With WC, we obtain for rock-salt SrSe in Fm-3m (+1.5% uniaxial strain along [001], other dimensions held) (remark: doubtful) a mean electron effective mass of 0.38 m_e.

Calculations on GaAlP2 in P-4m2 with GGA-PBEsol (remark: doubtful) yield a mean electron effective mass of 0.39 m_e.

Calculations on rhombohedral AlBNAs in R3m with SCAN yield a mean electron effective mass of 0.35 m_e.

Calculations on monoclinic ordered Mg3Sb0.5As1.5 in Cm with GGA-PBEsol yield a mean electron effective mass of 0.24 m_e.

With GFN1-xTB (tight binding), we obtain for cubic BAs in F-43m (+1.5% biaxial strain in the (001) plane) a mean electron effective mass of 0.37 m_e.

Calculations on tetragonal ordered KLiTe0.75S0.25 in I4mm with GGA-PBEsol yield a mean electron effective mass of 0.27 m_e.

With rSCAN, we obtain for ZB indium phosphide (at 2 GPa) a mean electron effective mass of 0.08 m_e. Measurements on InP (zincblende, F-43m) at ambient pressure find an electron mass of 0.08 m_e (298 K).

Calculations on sphalerite zinc telluride (+1% uniaxial strain along [111]) with GGA-PBEsol yield a mean electron effective mass of 0.08 m_e. In experiments on unstrained ZnTe (F-43m), the electron mass is 0.13 m_e.

With GFN1-xTB (tight binding), we obtain for 2H-Si0.5Ge0.5 (-0.8% biaxial strain in the (0001) plane) a mean electron effective mass of 0.25 m_e.

With GGA-PBEsol, we obtain for CaWO4 in I41/a a mean electron effective mass of 3.42 m_e.

Calculations on tetragonal Al2InPAs2 in I-4m2 (+1.5% biaxial strain in the (001) plane) with PBEsol+D3(BJ) yield a mean electron effective mass of 0.13 m_e.

Calculations on CsCl-type cesium bromide in Pm-3m (at 2 GPa) with r2SCAN+D3(BJ) yield a mean electron effective mass of 0.50 m_e.

With PW91, we obtain for rock-salt BaS in Fm-3m (+1% biaxial strain in the (001) plane) (remark: doubtful) a mean electron effective mass of 0.46 m_e.

Calculations on tetragonal ordered Mg0.5Hg0.5S in P-4m2 with revPBE yield a mean electron effective mass of 0.17 m_e.

Calculations on rhombohedral ordered Sc0.5Ga0.5N in R3m with GGA-PBE yield a mean electron effective mass of 0.22 m_e.

With r²SCAN, we obtain for rock salt sodium bromide in Fm-3m (-1% biaxial strain in the (110) plane) a mean electron effective mass of 0.33 m_e.